We ran r2SCAN on Li2CuCrO4 in Imma, no. 74 and found that its atomic volume is 8.6 Å^3/atom.
When CuAlS2 in P-4m2 is calculated with r2SCAN, the atomic volume is 18.3 Å^3/atom. In the lab, CuAlS2 (I-42d) shows a volume of 18.38 Å³/atom (diffraction).
When NiMn2O6 in P-31m, no. 162 is calculated with r²SCAN+U, the atomic volume is 10.9 Å^3/atom.
When TlLuS2 in R-3m is calculated with r²SCAN+rVV10, the atomic volume is 24.6 Å^3/atom.
We ran r²SCAN+rVV10 on Li11P2S9Cl3 in P1, no. 1 and found that its atomic volume is 18.8 Å^3/atom.
When barium sulfate in F-43m, no. 216 is calculated with PBE, the atomic volume is 16.8 Å^3/atom. When BaSO4 (Pnma) is measured, the volume is 14.45 Å³/atom (diffraction).
When SrMn2O4 in P2/c, no. 13 is calculated with r²SCAN+U+rVV10, the atomic volume is 13.2 Å^3/atom.
We ran PBE on ReO3-type aluminium fluoride (spin polarization neglected) and found that its atomic volume is 12.1 Å^3/atom. Measurements on AlF3 (R-3c) find a volume of 10.90 Å³/atom (diffraction).
When MgCrP in Pnma is calculated with r2SCAN, the atomic volume is 15.8 Å^3/atom.
When Yb2TiS4 in Cmmm is calculated with r2SCAN, the atomic volume is 22.6 Å^3/atom.
When Pb2Mn7O9 in Imm2 is calculated with r²SCAN+U, the atomic volume is 15.3 Å^3/atom.
We ran r2SCAN on TiTaN2 in P63/mmc, no. 194 and found that its atomic volume is 10.1 Å^3/atom.
We ran PBE on Np3Zr3Ru4Pb2 in P4/mmm, no. 123 and found that its atomic volume is 21.0 Å^3/atom.
We ran r²SCAN+rVV10 on Li2ZnSnSe4 in Pc, no. 7 and found that its atomic volume is 24.4 Å^3/atom. In the lab, it shows a volume of 24.45 Å³/atom (296 K, diffraction).
When PbLa2MnO6 in Fm-3m, no. 225 is calculated with r²SCAN+U, the atomic volume is 14.0 Å^3/atom.
We ran r2SCAN on zinc in P-3m1, no. 164 and found that its atomic volume is 14.7 Å^3/atom. Measurements on Zn (P63/mmc) find a volume of 15.21 Å³/atom (diffraction).
We ran r2SCAN on AuIn2 in I4/mmm, no. 139 and found that its atomic volume is 25.1 Å^3/atom. In the lab, AuIn2 (Fm-3m) shows a volume of 22.91 Å³/atom (diffraction).
When BiSnS2 in R-3m, no. 166 is calculated with r2SCAN, the atomic volume is 24.8 Å^3/atom.
When Ti3Ta6C7Br2 in P3m1, no. 156 (spin polarization neglected) is calculated with r²SCAN+rVV10, the atomic volume is 12.9 Å^3/atom.
We ran r2SCAN on CaGaSiH in P3m1, no. 156 and found that its atomic volume is 17.0 Å^3/atom. In experiments on CaGaSiH (P3m1), the volume is 17.26 Å³/atom (diffraction).
We ran PBE on CsSc(SeO3)2 in P63mc and found that its atomic volume is 20.3 Å^3/atom. Measurements on CsSc(SeO3)2 (Pnma) find a volume of 17.12 Å³/atom (298 K, diffraction).
We ran r2SCAN on SrNi2Sn2 in I4/mmm, no. 139 and found that its atomic volume is 21.5 Å^3/atom.
We ran r2SCAN on CsAgF5 in P21, no. 4 and found that its atomic volume is 18.3 Å^3/atom.
We ran PBE on silver(I,III) oxide in P4/mbm, no. 127 and found that its atomic volume is 14.3 Å^3/atom. Measurements on AgO (C2/c) find a volume of 13.33 Å³/atom (diffraction).
We ran r²SCAN+rVV10 on TlLuF6 in P-6, no. 174 and found that its atomic volume is 12.6 Å^3/atom.
When Cs4CuO4 in C2/m, no. 12 is calculated with r²SCAN+rVV10, the atomic volume is 22.7 Å^3/atom.
When Na4Mn4P3N in Cmcm, no. 63 is calculated with r2SCAN, the atomic volume is 17.8 Å^3/atom.
We ran PBE on chromium(II,III) fluoride in C2/m, no. 12 and found that its atomic volume is 14.7 Å^3/atom. Experiment gives Cr2F5 (C2/c) a volume of 12.85 Å³/atom (diffraction).
When ThPb in P6322, no. 182 is calculated with r2SCAN, the atomic volume is 31.8 Å^3/atom. In experiments on ThPb (I41/amd), the volume is 29.15 Å³/atom (diffraction).
We ran r²SCAN+rVV10 on Be3HCl5 in Cc, no. 9 and found that its atomic volume is 22.0 Å^3/atom.
When Li2AgLuCl6 in C2/m is calculated with r2SCAN, the atomic volume is 23.1 Å^3/atom.
When Cs6EuTe4 in P-43m is calculated with PBE, the atomic volume is 64.2 Å^3/atom.